First-principles data

Q: What does DFT-r2SCAN give for TiSn3O8 (Immm) (remark: without LO-TO splitting)?
A: The highest-frequency Γ mode without LO–TO splitting is 772 1/cm.

Q: What does DFT-PBEsol give for O2PbRb2 (P2_12_12_1) (remark: without LO-TO splitting)?
A: The highest-frequency Γ mode without LO–TO splitting is 517 1/cm.

Q: What does SevenNet-l3i5 (machine-learned potential) give for O8Si3Sn (Immm) (remark: without LO-TO splitting)?
A: The highest-frequency Γ mode without LO–TO splitting is 880 1/cm.

When LaO4Ta (P21/c) is measured, the highest zone-centre phonon is 832 cm⁻¹ (polycrystal, 97.5% dense, infrared reflectivity fit).
Q: What does DFT-PBEsol give for LaO4Ta (P-4m2) (remark: without LO-TO splitting)?
A: The highest-frequency Γ mode without LO–TO splitting is 649 1/cm.